Calculations on Cs3Zr2Cl9 (#167) with r²SCAN+rVV10 yield a formation energy of -2.31 eV per atom.
Calculations on TlSiI3 (#33) with r²SCAN+rVV10 yield a volume of 37.3 Å³ per atom.
Calculations on AlMoCl6 (#148) with r²SCAN+U+rVV10 yield a density of 3.02 g/cm³ and an energy above competing phases of 6 meV/atom.
With r2SCAN, we obtain for CsCeS2 (R-3m) a volume of 32.1 Å³ per atom.
Calculations on Zr2CoAl3 (#166) with r2SCAN yield a net magnetic moment of 0.00 μB per atom.
Calculations on Rb2CrCl4 (#136) with r²SCAN+rVV10 yield a volume of 32.1 Å³ per atom. When Rb2CrCl4 (I4/mmm) is measured, the volume is 29.78 Å³/atom (diffraction).
Calculations on Cr2VWO8 (#44) with r²SCAN+U yield a volume of 10.3 Å³ per atom.
Calculations on Sc3MgFe2Si4 (#8) with r2SCAN yield a volume of 16.3 Å³ per atom.